Ni9Fe2Mn (space group P4/mmm, tetragonal); SevenNet-l3i5 (machine-learned potential); bulk modulus B0 171 GPa
AlBN2 (space group P3m1), -2% biaxial strain in the (0001) plane; PET-OMAD-S (machine-learned potential); lowest zone-center optical phonon frequency (negative if imaginary) 147.4 1/cm
MnV (space group Pm-3m, cubic), biaxially strained by -2% in the (001) plane; DFT (PBEsol); volumetric mass density 7.931 g/cm³; mean NN distance 2.433 Å; shortest center-to-vertex distance in the V coordination polyhedron 2.433 Å; longest V–X distance (X = first-shell neighbor) 2.433 Å; out-of-plane strain normal to (001) 1.067 %
CdO (cadmium monoxide) (space group P63/mmc, hexagonal); PET-OMAD-S (machine-learned potential); bulk modulus B0 133 GPa [experiment: CdO (monteponite, Fm-3m): bulk modulus 148 GPa (isothermal)]
h-boron nitride, under uniaxial strain of +1% in the [1-100] direction; GFN1-xTB (tight binding); lowest zone-center optical phonon frequency (negative if imaginary) 17.78 1/cm
NiCo2FeB4 (space group Pm, monoclinic), at a pressure of 4 GPa; DFT-LDA; largest on-site spin moment 0.000 μB
α-lithium metaaluminate, biaxially strained by +0.75% in the (0001) plane; DFT (PBEsol); out-of-plane strain normal to (0001) -0.186 %
ZnHg2Te3 (space group C2, monoclinic), under uniaxial strain of -0.5% in the [100] direction; r2SCAN+SOC; effective mass of electrons 0.24 m0
ZrHfCaBaO6 (space group Pmmm, orthorhombic), at a pressure of 6 GPa; DFT (PBE); calculated smallest direct gap 3.546 eV
SnNiP2O8 (space group C2/m, monoclinic); DFT (PBE); volumetric mass density 4.373 g/cm³; mean NN distance 1.622 Å; unit-cell edge length a 8.024 Å; lattice constant b 5.312 Å; lattice parameter c 6.547 Å; β (conventional cell) 91.50 degrees
chalcopyrite copper aluminum selenide (space group I-42d, tetragonal), biaxially strained by +1.5% in the (001) plane; DFT (PBE); cell volume per atom 22.6 Å^3/atom [experiment: unstrained CuAlSe2 (I-42d): volume 21.54 Å³/atom (diffraction)]
MgGeO3 (magnesium metagermanate) (space group C2/m, monoclinic), under uniaxial strain of +1.5% in the [100] direction; WC; hole eff. mass (directional harmonic avg.) 3.065 m0
MoTiN (space group Imma, orthorhombic), under uniaxial strain of -1% in the [010] direction; PET-OMAD-S (machine-learned potential); cell volume per atom 11.7 Å^3/atom
AlGaNP (space group Pmm2, orthorhombic), biaxially strained by +0.5% in the (001) plane; DFT (PBE); cell volume per atom 15.6 Å^3/atom
NdMnO3 (neodymium manganite) (space group Pm-3m, cubic); DFT (PBEsol) (remark: not the ground state); magnetization M 0.00 μ_B/atom
CaCO3 (calcium carbonate) (space group Pnma, orthorhombic), biaxially strained by +0.8% in the (001) plane; HSE06@PBE; calculated smallest direct gap 7.056 eV
MnTe (manganese monotelluride) (space group Fm-3m, cubic); r2SCAN meta-GGA (remark: not the ground state); magnetization M 2.49 μ_B/atom
LiBiO3 (lithium bismuthate) (space group R-3, rhombohedral), using the LiNbO3 cell parameters; revTPSS (remark: doubtful); hole eff. mass (directional harmonic avg.) 1.867 m0
Fe4CoPt3 (space group I4/mmm), +2.4% biaxial strain in the (001) plane, other dimensions held; r2SCAN meta-GGA; N(E) within ~0.2 eV of EF 0.861 states/eV per atom; spin polarisation in the vicinity of the Fermi level -69.42 %; largest on-site spin moment 3.255 μB
SnCdNa2Se4 (space group C2/m, monoclinic), biaxially strained by -2.25% in the (010) plane; DFT (PBEsol); cell volume per atom 23.0 Å^3/atom
HfO2 (hafnium dioxide) (space group Pca21, orthorhombic), biaxially strained by +0.8% in the (010) plane; WC; hole eff. mass (directional harmonic avg.) 1.931 m0; energy relative to the unstrained structure 1.748 meV per atom; mean in-plane normal stress in the tension-positive convention 3.170 GPa
AuCu3-type YIn3 (space group Pm-3m); DFT (PBEsol); N(E) within ~0.2 eV of EF 0.443 states/eV per atom; average vF 7.249 10⁵ m/s; direction-averaged Drude plasma frequency 6.445 eV; ⟨ρλ⟩ (orientational average) 10.76 10⁻¹⁶ Ω m²
Al3InZn2O8 (space group Cm, monoclinic); DFT (PBEsol); effective mass of electrons 0.29 m0
calcite-type GaBO3 (space group R-3c), +1% biaxial strain in the (10-10) plane; HSE06@PBE; calculated smallest direct gap 5.917 eV
Ga5AsSb4 (space group I-4m2, tetragonal), biaxially strained by +2% in the (110) plane; DFT (PBE); cell volume per atom 29.4 Å^3/atom
Bi2O2Se (bismuth oxyselenide) (space group I4/mmm, tetragonal), at a pressure of 4.5 GPa; r2SCAN+D3(BJ); hole eff. mass (directional harmonic avg.) 0.536 m0 [experiment: Bi2O2Se (I4/mmm) at ambient pressure: hole mass 2.41 m_e (single crystal, longitudinal, ARPES)]
CrAgS2O8 (space group C2/m, monoclinic); r2SCAN meta-GGA; magnetization M 0.25 μ_B/atom
Cd4P6ICl (space group C2); vdW-DF-cx; cell volume per atom 22.6 Å^3/atom
Mo3W2Ta (space group Pm, monoclinic); DFT (PBEsol); shortest center-to-vertex distance in the Mo coordination polyhedron 2.682 Å; longest Mo–X distance (X = first-shell neighbor) 3.218 Å
Mo7W (space group P2/m, monoclinic), biaxially strained by +1.6% in the (100) plane; MACE-MPA-0 (machine-learned potential); cell volume per atom 15.9 Å^3/atom
K3CsCl4 (space group Pm-3m, cubic), biaxially strained by +1.6% in the (001) plane; HSE06 hybrid DFT; calculated smallest direct gap 5.697 eV
BiScO3 (bismuth scandium oxide) (space group R3c, rhombohedral); DFT (PBE); E_form -2.37 eV atom⁻¹